Simulation summary

PBEsol run on TiGeO4 in Cmmm, (010) surface, 9.6-Å-thick slab finished: calculated smallest valence-to-conduction band gap at the same k-point = 0.771 eV
PW91 run on RbAuS in Cmcm, (100) surface, 6.6-Å-thick slab finished: calculated smallest valence-to-conduction band gap at the same k-point = 2.025 eV
PBE0@PBE run on Mg5Se2Te3 in C2/m, (100) surface, 4.6-Å-thick slab finished: calculated smallest valence-to-conduction band gap at the same k-point = 3.167 eV
PBE run on PbSi2C3 in Imm2, (100) surface, 9.8-Å-thick slab finished: calculated smallest valence-to-conduction band gap at the same k-point = 0.555 eV
PBE+D3 run on CdHgSSe in R3m, (11-20) surface, 8.6-Å-thick slab finished: calculated smallest valence-to-conduction band gap at the same k-point = 1.090 eV
HSE06@PBE run on orthorhombic GeSe finished: calculated smallest valence-to-conduction band gap at the same k-point = 1.399 eV [observed: smallest direct gap 1.21 eV (orthorhombic layered, 300 K, photoreflectance)]
HSE06@PBE run on InGaAl2P4 in Cm, (010) surface, 3.9 Å film finished: calculated smallest valence-to-conduction band gap at the same k-point = 2.942 eV
r²SCANh+D4 run on Ag2O3 in Fdd2 finished: calculated smallest valence-to-conduction band gap at the same k-point = 1.617 eV
PBE+D3(BJ) run on Sn2GeSe6 in C2/m (remark: doubtful: the gap is so narrow that the bands may be crossed or inverted) finished: calculated smallest valence-to-conduction band gap at the same k-point = 0.198 eV
HSE06@PBE run on 3R-MoS2 in R3m, sheet, 2 layers finished: calculated smallest valence-to-conduction band gap at the same k-point = 2.267 eV
PBE run on Cs5Sr2BiSb2 in I4mm, (100) surface, 12.0 Å film (remark: doubtful: the gap is so narrow that the bands may be crossed or inverted) finished: calculated smallest valence-to-conduction band gap at the same k-point = 0.289 eV
PBE0@PBE run on Li3Cl2I in I4/mmm, (110) surface, 11.0-Å-thick slab finished: calculated smallest valence-to-conduction band gap at the same k-point = 6.602 eV
HSE06 run on NaBS2 in P2_1/c, (110) surface, 8.5-Å-thick slab finished: calculated smallest valence-to-conduction band gap at the same k-point = 3.149 eV
PBE+D3(BJ) run on 4H-SnS2 in P63mc, sheet, 2 layers finished: calculated smallest valence-to-conduction band gap at the same k-point = 1.688 eV [observed: bulk SnS2 (P-3m1): smallest direct gap 2.88 eV (optical measurement)]
PBEsol run on TiCoBi in F-43m, (110) surface, 6.3-Å-thick slab (remark: doubtful: the gap is so narrow that the bands may be crossed or inverted) finished: calculated smallest valence-to-conduction band gap at the same k-point = 0.023 eV
BLYP run on rock-salt YN in Fm-3m, (001) surface, 12.1-Å-thick slab finished: calculated smallest valence-to-conduction band gap at the same k-point = 0.299 eV [observed: bulk YN (Fm-3m): smallest direct gap 1.45 eV (powder, optical absorption edge)]